| crystal | symmetry | system | experiment | method | remark | result |
|---|---|---|---|---|---|---|
| SiC: 4H-SiC with 1 B, 2 C and 1 O added, and 1 Si removed, in charge state −1, structure cf2124 | - | - | - | PBEsol | - | energy relative to the initial configuration 1.01 eV |
| Bi₂MgTiO₆ | P2₁/c | - | - | r2SCAN | - | atomic volume 12 Å^3/atom |
| Al₃BO₆ | P1̄ | - | - | r2SCAN | - | net magnetic moment μ 0.0 μB per atom |
| Y2CuO2BrCl2 | Pm | no spin | - | r2SCAN+rVV10 | - | atomic volume 20 Å^3/atom |
| wurtzite GaP | P63mc | - | GaP (P63mc): band gap = 2.19 eV (nanostructure, film, 10 K, photoluminescence excitation) | HSE06 | - | calculated minimum direct energy gap 2.17 eV |
| Ti₇N₈ | Fm3̄m | compare: mixture | - | LDA against the same mixture | - | energy above the competing phase assemblage in the local-density approximation 13 meV per atom |
| solid solution of 10 mol% SnSe in SnS, Li-doped at a level of 10^19.42 cm⁻³, grown under hydrogen (10^−1.5 bar, 200 °C, anion share 1) and thermally annealed at 200 °C | - | - | - | HSE (33% exact exchange) defect energies in mass action | hydrogen from H2 or its compound with the anion, whichever gives it the lower chemical potential | log10 of the hole concentration in cm⁻³ 19.42; log10 of the number of compensating elementary charges per cm³ 13.91; log10 of the solubility limit in cm⁻³ 18.63; solute supersaturation Δμ 0.159 eV |
| ScIrAs | P4/nmm | - | - | r2SCAN+rVV10 | - | atomic volume 18 Å^3/atom |
| Pt/Re/Ru(0001) surface strained by −2% and held at 220 °C | - | - | - | RPBE harmonic vibrations | - | metal–CO stretching frequency for on-top CO 454 cm-1; C–O stretch frequency of on-top CO 2067 cm-1 |
| hBN co-doped with C (B sites (-1,0), (1,2) and N sites (0,1), (1,1)), O (N site (-1,1)) and Be (B site (-1,1)) at (+2.5, +2.5)% applied strain | - | - | - | r2SCAN Berry phase and orbital centroids | - | Δμ 15.8 D |
| Ba₂La₆Sb₇ | Fm3̄m | - | - | r2SCAN | - | atomic volume 39 Å^3/atom |
| BaAgBi(101̄2) surface | P6₃/mmc | - | - | PBE | - | surface formation energy 0.5 J m⁻² |